First-principles data

We ran EAM (force field) on AgPtAu2 (P-6m2) and found that its cell volume per atom is 16.5 Å³/atom.

When B2 ScAl (Pm-3m) (-2.4% biaxial strain in the (001) plane) is calculated with PBE, the cell volume per atom is 19.1 Å³/atom.

When CaCNSb (R3m) (under 1.5 GPa) is calculated with PBE, the cell volume per atom is 22.8 Å³/atom.

When WTiO4 (P2/c) is calculated with MACE-MPA-0 (machine-learned potential) (remark: doubtful: it relaxed to a cell whose proportions differ from the given one's by over 8%), the cell volume per atom is 11.4 Å³/atom.

When Sr2HfRuO6 (I4/m) (+1% (100) biaxial strain) is calculated with SevenNet-0 (machine-learned potential), the cell volume per atom is 13.4 Å³/atom.

When LiZnCoF6 (P42nm) is calculated with PBE+U, the cell volume per atom is 11.3 Å³/atom.

We ran SevenNet-l3i5 (machine-learned potential) on Nb4C2PS (P-6m2) (-2.4% (0001) biaxial strain) and found that its cell volume per atom is 13.6 Å³/atom.

When Cr2O3 (R-3c) (+1% (10-10) biaxial strain) is calculated with rigid-ion Morse (force field), the cell volume per atom is 9.9 Å³/atom. When unstrained Cr2O3 (R-3c) is measured, the volume is 9.64 Å³/atom (diffraction).

We ran PBEsol on MgVAsO6 (Cm) (at 3 GPa) and found that its cell volume per atom is 10.5 Å³/atom.

When Li2RhInO4 (P-3m1) is calculated with PET-OMAD-S+D3(BJ) (machine-learned potential), the cell volume per atom is 12.2 Å³/atom.

We ran vdW-DF-cx on TiO2 (P42/nmc) and found that its cell volume per atom is 9.8 Å³/atom. As measured, TiO2 (P42/mnm) has a volume of 10.41 Å³/atom (diffraction).

When FeB-type ZrSi (+0.75% (010) biaxial strain) is calculated with PBE, the cell volume per atom is 17.9 Å³/atom. Measurements on unstrained ZrSi (Pnma) find a volume of 17.41 Å³/atom (diffraction).